BaTe3 (P-421m): calculated and measured properties

Lattice constant a
- calculated, PBEsol: 7.882 Å
- expt.: 7.915 Å

Lattice constant c
- calculated, PBEsol: 4.246 Å
- expt.: 4.43 Å